Simulation summary

CdZn3O4 (P3m1, No. 156) was studied in Boltzmann equation in r2SCAN, where its wave-like tunneling fraction of the lattice thermal conductivity at 300 K from the Boltzmann transport equation with r2SCAN equals 1.00 %, its anisotropy factor κ_lat(max)/κ_lat(min) at T = 300 K from the BTE with the r2SCAN meta-GGA equals 2.14, its worst-direction phonon thermal conductivity kph at 300 K (Boltzmann transport, r2SCAN) equals 7.17 W/m-K, its mean fractional phonon linewidth at T = 300 K from r²SCAN Boltzmann transport calculations equals 1.20 % and its average κL (r2SCAN, 300 K) equals 12.61 W/m-K. NaInS2 (R-3m, No. 166) was studied in Boltzmann equation in r2SCAN, where its wave-like tunneling fraction of the lattice thermal conductivity at 300 K from the Boltzmann transport equation with r2SCAN equals 5.91 %, its anisotropy factor κ_lat(max)/κ_lat(min) at T = 300 K from the BTE with the r2SCAN meta-GGA equals 1.78, its worst-direction phonon thermal conductivity kph at 300 K (Boltzmann transport, r2SCAN) equals 1.89 W/m-K, its mean phonon Γ/ω (r2SCAN, 300 K) equals 3.7 % and its directionally averaged lattice thermal conductivity κL at 300 K from the r2SCAN phonon BTE equals 2.87 W/m-K. Within Boltzmann equation in r2SCAN+rVV10, dehydroxylated pyrophyllite (Al2Si4O11) (P-1, No. 2) is found to have a wave-like tunneling fraction of the lattice thermal conductivity at 300 K from the Boltzmann transport equation with r2SCAN of 7.58 %, an anisotropy factor κ_lat(max)/κ_lat(min) at T = 300 K from the BTE with the r2SCAN meta-GGA of 7.75, a worst-direction phonon thermal conductivity kph at 300 K (Boltzmann transport, r2SCAN) of 1.56 W/m-K, a mean fractional phonon linewidth at T = 300 K from r²SCAN Boltzmann transport calculations of 2.48 % and an average κ_lat (r2SCAN+vdW, 300 K) of 7.72 W/m-K. Within Boltzmann equation in r2SCAN, MgZnO2 (P3m1, No. 156) is found to have a wave-like tunneling fraction of the lattice thermal conductivity at 300 K from the Boltzmann transport equation with r2SCAN of 0.00 %, a κph anisotropy (most conductive over least conductive direction) at T = 300 K in r2SCAN of 1.42, a minimum over directions of the r2SCAN lattice thermal conductivity (LTC) at 300 K of 36.13 W/m-K, a mean phonon Γ/ω (r2SCAN, 300 K) of 0.9 % and a directionally averaged lattice thermal conductivity κL at 300 K from the r2SCAN phonon BTE of 46.33 W/m-K. BeSnP2 (I-42d) was studied in Boltzmann equation in r2SCAN, where its wave-like tunneling fraction of the lattice thermal conductivity at 300 K from the Boltzmann transport equation with r2SCAN equals 0.00 %, its κph anisotropy (most conductive over least conductive direction) at T = 300 K in r2SCAN equals 1.12, its minimum over directions of the r2SCAN lattice thermal conductivity (LTC) at 300 K equals 33.02 W/m-K, its mean phonon Γ/ω (r2SCAN, 300 K) equals 0.3 % and its directionally averaged lattice thermal conductivity κL at 300 K from the r2SCAN phonon BTE equals 35.64 W/m-K. Within Boltzmann equation in r2SCAN, stannite CuZn2GaSe4 is found to have a wave-like tunneling fraction of the lattice thermal conductivity at 300 K from the Boltzmann transport equation with r2SCAN of 1.86 %, an anisotropy factor κ_lat(max)/κ_lat(min) at T = 300 K from the BTE with the r2SCAN meta-GGA of 1.09, a worst-direction phonon thermal conductivity kph at 300 K (Boltzmann transport, r2SCAN) of 9.13 W/m-K, a mean fractional phonon linewidth at T = 300 K from r²SCAN Boltzmann transport calculations of 1.37 % and a directionally averaged lattice thermal conductivity κL at 300 K from the r2SCAN phonon BTE of 9.40 W/m-K. Within Boltzmann equation in r2SCAN, Ca4PdO6 (R-3c, No. 167) is found to have a wave-like tunneling fraction of the lattice thermal conductivity at 300 K from the Boltzmann transport equation with r2SCAN of 13.91 %, a κph anisotropy (most conductive over least conductive direction) at T = 300 K in r2SCAN of 1.58, a minimum over directions of the r2SCAN lattice thermal conductivity (LTC) at 300 K of 3.45 W/m-K, a mean phonon Γ/ω (r2SCAN, 300 K) of 2.1 % and a directionally averaged lattice thermal conductivity κL at 300 K from the r2SCAN phonon BTE of 4.11 W/m-K. Measurements on ZrS2 (P-3m1) find a thermal conductivity of 2.22 W/(m K). ZrS2 (P-3m1, No. 164) was studied in Boltzmann equation in r2SCAN+rVV10, where its wave-like tunneling fraction of the lattice thermal conductivity at 300 K from the Boltzmann transport equation with r2SCAN equals 0.85 %, its anisotropy factor κ_lat(max)/κ_lat(min) at T = 300 K from the BTE with the r2SCAN meta-GGA equals 4.83, its worst-direction phonon thermal conductivity kph at 300 K (Boltzmann transport, r2SCAN) equals 3.46 W/m-K, its mean fractional phonon linewidth at T = 300 K from r²SCAN Boltzmann transport calculations equals 3.83 % and its directionally averaged lattice thermal conductivity κL at 300 K from the r2SCAN phonon BTE equals 12.29 W/m-K. Within Boltzmann equation in r2SCAN+rVV10, AgCu2TaSe4 (P-42m) is found to have a wave-like tunneling fraction of the lattice thermal conductivity at 300 K from the Boltzmann transport equation with r2SCAN of 1.00 %, an anisotropy factor κ_lat(max)/κ_lat(min) at T = 300 K from the BTE with the r2SCAN meta-GGA of 1.52, a worst-direction phonon thermal conductivity kph at 300 K (Boltzmann transport, r2SCAN) of 2.99 W/m-K, a mean fractional phonon linewidth at T = 300 K from r²SCAN Boltzmann transport calculations of 1.80 % and an average κ_lat (r2SCAN+vdW, 300 K) of 4.03 W/m-K. Within Boltzmann equation in r2SCAN, clinopyroxene NaGe2VO6 is found to have a wave-like tunneling fraction of the lattice thermal conductivity at 300 K from the Boltzmann transport equation with r2SCAN of 11.00 % and a mean fractional phonon linewidth at T = 300 K from r²SCAN Boltzmann transport calculations of 2.20 %. When B (β, R-3m) is measured, the thermal conductivity is 0.27 W/(cm K) (single crystal, 290 K, averaged over crystal directions). alpha-B (R-3m) was studied in Boltzmann equation in r2SCAN, where its wave-like tunneling fraction of the lattice thermal conductivity at 300 K from the Boltzmann transport equation with r2SCAN equals 0.33 %, its anisotropy factor κ_lat(max)/κ_lat(min) at T = 300 K from the BTE with the r2SCAN meta-GGA equals 1.94, its worst-direction phonon thermal conductivity kph at 300 K (Boltzmann transport, r2SCAN) equals 88.76 W/m-K, its mean fractional phonon linewidth at T = 300 K from r²SCAN Boltzmann transport calculations equals 0.22 % and its average κL (r2SCAN, 300 K) equals 116.5 W/m-K. Within Boltzmann equation in r2SCAN, SnNb2O6 (C2/c, No. 15) is found to have a wave-like tunneling fraction of the lattice thermal conductivity at 300 K from the Boltzmann transport equation with r2SCAN of 23.63 %, a mean fractional phonon linewidth at T = 300 K from r²SCAN Boltzmann transport calculations of 4.24 % and an average κL (r2SCAN, 300 K) of 2.48 W/m-K. Within Boltzmann equation in r2SCAN, Cu2InGaO4 (P-3m1) is found to have a wave-like tunneling fraction of the lattice thermal conductivity at 300 K from the Boltzmann transport equation with r2SCAN of 1.91 %, an anisotropy factor κ_lat(max)/κ_lat(min) at T = 300 K from the BTE with the r2SCAN meta-GGA of 2.16, a worst-direction phonon thermal conductivity kph at 300 K (Boltzmann transport, r2SCAN) of 9.95 W/m-K, a mean fractional phonon linewidth at T = 300 K from r²SCAN Boltzmann transport calculations of 2.05 % and an average κL (r2SCAN, 300 K) of 13.8 W/m-K. PbBi2Se4 (R-3m, No. 166) was studied in Boltzmann equation in r2SCAN+rVV10, where its wave-like tunneling fraction of the lattice thermal conductivity at 300 K from the Boltzmann transport equation with r2SCAN equals 15.44 %, its anisotropy factor κ_lat(max)/κ_lat(min) at T = 300 K from the BTE with the r2SCAN meta-GGA equals 2.72, its worst-direction phonon thermal conductivity kph at 300 K (Boltzmann transport, r2SCAN) equals 0.63 W/m-K, its mean fractional phonon linewidth at T = 300 K from r²SCAN Boltzmann transport calculations equals 4.78 % and its directionally averaged lattice thermal conductivity κL at 300 K from the r2SCAN phonon BTE equals 1.36 W/m-K. Within Boltzmann equation in r2SCAN, U2V2O11 (P2_1/c, No. 14) is found to have a wave-like tunneling fraction of the lattice thermal conductivity at 300 K from the Boltzmann transport equation with r2SCAN of 31.79 %, an anisotropy factor κ_lat(max)/κ_lat(min) at T = 300 K from the BTE with the r2SCAN meta-GGA of 2.05, a worst-direction phonon thermal conductivity kph at 300 K (Boltzmann transport, r2SCAN) of 0.82 W/m-K, a mean fractional phonon linewidth at T = 300 K from r²SCAN Boltzmann transport calculations of 5.97 % and a directionally averaged lattice thermal conductivity κL at 300 K from the r2SCAN phonon BTE of 1.35 W/m-K. Experimentally, Mg2Si (Fm-3m) has a thermal conductivity of 7.78 W/(m K) (300 K). Within Boltzmann equation in r2SCAN, Mg2Si (Fm-3m) is found to have a wave-like tunneling fraction of the lattice thermal conductivity at 300 K from the Boltzmann transport equation with r2SCAN of 1.04 %, an anisotropy factor κ_lat(max)/κ_lat(min) at T = 300 K from the BTE with the r2SCAN meta-GGA of 1.00, a worst-direction phonon thermal conductivity kph at 300 K (Boltzmann transport, r2SCAN) of 12.46 W/m-K, a mean fractional phonon linewidth at T = 300 K from r²SCAN Boltzmann transport calculations of 1.39 % and a directionally averaged lattice thermal conductivity κL at 300 K from the r2SCAN phonon BTE of 12.46 W/m-K. Within Boltzmann equation in r2SCAN+rVV10, wurtz-stannite Cu2MgSiS4 is found to have a wave-like tunneling fraction of the lattice thermal conductivity at 300 K from the Boltzmann transport equation with r2SCAN of 3.45 %, an anisotropy factor κ_lat(max)/κ_lat(min) at T = 300 K from the BTE with the r2SCAN meta-GGA of 1.32, a worst-direction phonon thermal conductivity kph at 300 K (Boltzmann transport, r2SCAN) of 4.22 W/m-K, a mean fractional phonon linewidth at T = 300 K from r²SCAN Boltzmann transport calculations of 2.51 % and a directionally averaged lattice thermal conductivity κL at 300 K from the r2SCAN phonon BTE of 4.97 W/m-K. Within Boltzmann equation in r2SCAN, α-SnWO4 is found to have a wave-like tunneling fraction of the lattice thermal conductivity at 300 K from the Boltzmann transport equation with r2SCAN of 33.33 %, an anisotropy factor κ_lat(max)/κ_lat(min) at T = 300 K from the BTE with the r2SCAN meta-GGA of 1.17, a minimum over directions of the r2SCAN lattice thermal conductivity (LTC) at 300 K of 1.62 W/m-K, a mean fractional phonon linewidth at T = 300 K from r²SCAN Boltzmann transport calculations of 6.81 % and a directionally averaged lattice thermal conductivity κL at 300 K from the r2SCAN phonon BTE of 1.72 W/m-K. Ca3Ti2O7 (Cmc21) was studied in Boltzmann equation in r2SCAN, where its wave-like tunneling fraction of the lattice thermal conductivity at 300 K from the Boltzmann transport equation with r2SCAN equals 31.91 %, its anisotropy factor κ_lat(max)/κ_lat(min) at T = 300 K from the BTE with the r2SCAN meta-GGA equals 1.09, its worst-direction phonon thermal conductivity kph at 300 K (Boltzmann transport, r2SCAN) equals 3.32 W/m-K, its mean fractional phonon linewidth at T = 300 K from r²SCAN Boltzmann transport calculations equals 3.78 % and its directionally averaged lattice thermal conductivity κL at 300 K from the r2SCAN phonon BTE equals 3.50 W/m-K. Within Boltzmann equation in r2SCAN, ScV3O9 (P2_1/m, No. 11) is found to have a wave-like tunneling fraction of the lattice thermal conductivity at 300 K from the Boltzmann transport equation with r2SCAN of 13.64 %, a κph anisotropy (most conductive over least conductive direction) at T = 300 K in r2SCAN of 1.23, a minimum over directions of the r2SCAN lattice thermal conductivity (LTC) at 300 K of 3.62 W/m-K, a mean phonon Γ/ω (r2SCAN, 300 K) of 2.2 % and a directionally averaged lattice thermal conductivity κL at 300 K from the r2SCAN phonon BTE of 4.03 W/m-K. Sr2GaTaO6 (I4/m, No. 87) was studied in Boltzmann equation in r2SCAN, where its wave-like tunneling fraction of the lattice thermal conductivity at 300 K from the Boltzmann transport equation with r2SCAN equals 12.40 %, its anisotropy factor κ_lat(max)/κ_lat(min) at T = 300 K from the BTE with the r2SCAN meta-GGA equals 1.21, its worst-direction phonon thermal conductivity kph at 300 K (Boltzmann transport, r2SCAN) equals 4.16 W/m-K, its mean fractional phonon linewidth at T = 300 K from r²SCAN Boltzmann transport calculations equals 3.10 % and its average κL (r2SCAN, 300 K) equals 4.4 W/m-K. When Mg2SiO4 (Pnma) is measured, the thermal conductivity is 5.13 W/(m K) (forsterite, 295 K). olivine Mg2SiO4 was studied in Boltzmann equation in r2SCAN, where its wave-like tunneling fraction of the lattice thermal conductivity at 300 K from the Boltzmann transport equation with r2SCAN equals 4.81 %, its worst-direction phonon thermal conductivity kph at 300 K (Boltzmann transport, r2SCAN) equals 6.55 W/m-K, its mean fractional phonon linewidth at T = 300 K from r²SCAN Boltzmann transport calculations equals 1.19 % and its average κL (r2SCAN, 300 K) equals 10.84 W/m-K. As measured, CoAs2 (P21/c) has a thermal conductivity of 11.7 W/(m K) (polycrystal, 300 K, total thermal conductivity). Within Boltzmann equation in r2SCAN, CoAs2 (P21/c) is found to have a wave-like tunneling fraction of the lattice thermal conductivity at 300 K from the Boltzmann transport equation with r2SCAN of 0.58 %, an anisotropy factor κ_lat(max)/κ_lat(min) at T = 300 K from the BTE with the r2SCAN meta-GGA of 1.44, a worst-direction phonon thermal conductivity kph at 300 K (Boltzmann transport, r2SCAN) of 21.59 W/m-K, a mean fractional phonon linewidth at T = 300 K from r²SCAN Boltzmann transport calculations of 0.28 % and an average κL (r2SCAN, 300 K) of 27.8 W/m-K. Bi2Se2S (R-3m, No. 166) was studied in Boltzmann equation in r2SCAN+rVV10, where its wave-like tunneling fraction of the lattice thermal conductivity at 300 K from the Boltzmann transport equation with r2SCAN equals 6.00 %, its anisotropy factor κ_lat(max)/κ_lat(min) at T = 300 K from the BTE with the r2SCAN meta-GGA equals 3.32, its worst-direction phonon thermal conductivity kph at 300 K (Boltzmann transport, r2SCAN) equals 0.92 W/m-K, its mean fractional phonon linewidth at T = 300 K from r²SCAN Boltzmann transport calculations equals 3.20 % and its directionally averaged lattice thermal conductivity κL at 300 K from the r2SCAN phonon BTE equals 2.34 W/m-K.